Calculated properties

1. ThSi2-type YSi2 in I41/amd: PBEsol+SOC electronic density of states near the Fermi level (within about 0.2 eV) 0.403 states/eV per atom
2. Al<sub>7</sub>As<sub>6</sub>Sb in R3m: PET-OMAD-S+D3(BJ) (machine-learned potential) V/N 23.0 Å³/atom
3. Mg<sub>2</sub>HgBeS<sub>4</sub> in R3m: r²SCAN crystal density 3.766 g cm⁻³, mean nearest-neighbour distance 2.331 Å, lattice constant a 3.885 Å, cell length c 39.11 Å, average of the 4 shortest interatomic distances from the Mg site 2.422 Å
4. WOBr<sub>3</sub> in C2/m, -1% [100] uniaxial strain: rVV10 (remark: without LO-TO splitting) ω<sub>max</sub>(Γ) 537 cm-1
5. RbCdCl3 in P63/mmc, +0.75% biaxial strain in the (10-10) plane: r²SCAN calculated minimum vertical band gap 4.206 eV
6. CaPbHf2O6 in Imm2, +2% biaxial strain in the (100) plane: HSE06+BSE n at 589 nm including e–h interaction 2.409
7. AlPd<sub>2</sub>Ta in P4/mmm, (001)-plane biaxial strain: +1%: HISS+SOC V/N 15.1 Å³/atom
8. Nb<sub>2</sub>TiSi<sub>2</sub>C<sub>5</sub> in P3m1: r²SCAN frequency of the lowest Γ-point optical mode (negative values denote imaginary frequencies) 57.37 cm-1
9. SO<sub>2</sub> in Aea2, under 1 GPa pressure: PET-OMAD-S+D3(BJ) (machine-learned potential) V/N 15.8 Å³/atom; vs observed: SO2 (Aea2) at ambient pressure: volume = 18.45 Å³/atom (143 K, diffraction)
10. InNi<sub>6</sub>V in P4/mmm: HSE electronic density of states near the Fermi level (within about 0.2 eV) 0.155 states/eV per atom
11. antiperovskite Mn4N in Pm-3m: PBEsol+SOC net spin moment 2.32 μB/atom; vs observed: saturation moment per atom = 0.234 μB (4.2 K, ferromagnetic component, neutron diffraction)
12. NiPd<sub>4</sub> in I4/mmm: r²SCAN-L net spin moment 0.43 μB/atom
13. CdAuCsSe<sub>2</sub> in Cmme: r²SCAN+D3(BJ)-ATM average high-frequency dielectric constant 5.116, n<sub>∞</sub> (orientational average) 2.262
14. Cu<sub>4</sub>Pt in I4/m: PET-OMAD-S (machine-learned potential) C<sub>44</sub> 72.17 GPa, ν<sub>H</sub> 0.378, v<sub>L</sub> (polycrystal) 4.390 km s⁻¹, polycrystalline shear wave velocity 1.948 km s⁻¹, θ<sub>D</sub> from elastic constants 284.6 K
15. Y3PdAg2 in P4/mmm: TPSS (remark: doubtful: it includes the strain energy of another functional's geometry) E<sub>f</sub> -0.49 eV per atom
16. Ga<sub>2</sub>InY<sub>3</sub>La<sub>3</sub>Ge<sub>3</sub> in C2, (001)-plane biaxial strain: -1.5%: PET-OMat-S (machine-learned potential) (remark: without LO-TO splitting) ω<sub>max</sub>(Γ) 191 cm-1
17. Bi<sub>3</sub>SbSe<sub>2</sub>Te<sub>4</sub> in R3m: r²SCAN+D3(BJ) (remark: without LO-TO splitting) ω<sub>max</sub>(Γ) 175 cm-1
18. BiSb<sub>3</sub>S<sub>4</sub>O<sub>4</sub> in Amm2: r²SCAN electronic density of states near the Fermi level (within about 0.4 eV) 0.070 states/eV per atom, maximum zone-centre phonon frequency ω<sub>max</sub> of the modelled cell 524.5 cm-1
19. Fe<sub>2</sub>BaC<sub>2</sub> in I4/mmm, (001)-plane biaxial strain: +1.5%: HSE V/N 14.0 Å³/atom
20. ordered In<sub>0.2</sub>Al<sub>0.8</sub>Sb<sub>0.2</sub>As<sub>0.8</sub> in R3m: r²SCAN m<sub>h</sub>* (harmonic average over directions) 0.269 mₑ
21. SnCdAg<sub>2</sub>SSe<sub>3</sub> in Cm: GGA-PBEsol E<sub>f</sub> -0.31 eV per atom
22. RhLiCs<sub>2</sub>Cl<sub>6</sub> in P-3m1: vdW-DF3-opt2 bulk modulus B<sub>0</sub> 19 GPa
23. FeS in P6<sub>3</sub>/mmc: HSE V/N 13.1 Å³/atom; vs observed: FeS (P-62c): volume = 15.11 Å³/atom (diffraction)
24. PtSnCa<sub>2</sub>O<sub>6</sub> in C2/m: GGA-PBEsol (remark: doubtful) effective mass of electrons 1.15 mₑ